formula; space group; case; expt.; functional; remark; theoretical smallest direct gap [eV]
TiSiO4; F-43m; on the lattice of ZrSiO4; -; HSE03; -; 4.868
thallium lead iodide (TlPbI₃); Pm-3m; -; TlPbI3 (Cmcm): band gap = 2.3 eV; GW (G0W0@PBE); -; 1.941
GeSc₂TiO₆; R3; +1% biaxial strain in the (0001) plane; -; GGA-PBEsol; -; 1.784
GeSc₂Te₄; I-4m2; -; -; GGA-PBEsol; doubtful: the gap is so narrow that the bands may be crossed or inverted; 0.076
AlGa₂N₃; Immm; -3% uniaxial strain along [100]; AlGa2N3 (alloy, P63mc): band gap = 4.09 eV (film, photoluminescence peak); GW (G0W0@PBE); -; 2.721
InCu₂ScO₄; P2/m; +1% biaxial strain in the (001) plane; -; revPBE; -; 1.199
GST124 (GeSb₂Te₄); -; isolated sheet, -0.5% uniaxial strain in its plane, at right angles to a shortest lattice vector; -; GGA-PBEsol; -; 0.535
h-boron nitride; -; -; BN (hexagonal (h-BN), P63/mmc): smallest direct gap = 6.4 eV (film, 300 K, photocurrent spectroscopy); PBE+D2; -; 3.568
AgAlS2; P3m1; -; AgAlS2 (chalcopyrite, I-42d): band gap = 3.13 eV; GGA-PBEsol; -; 1.882
TiCuRbN₂; P-4m2; -; -; GGA-PBE; -; 1.266
NbLaBa₂O₆; C2/m; -0.8% biaxial strain in the (010) plane; -; HSE03; -; 4.449
ordered CdS₀.₂₅Se₀.₅Te₀.₂₅; P3m1; -1% biaxial strain in the (0001) plane; -; HSE; -; 0.583